β-GeTe by DFT (PBEsol) → V/N 25.7 A^3/atom; vs lab value: volume 27.27 Å³/atom (diffraction)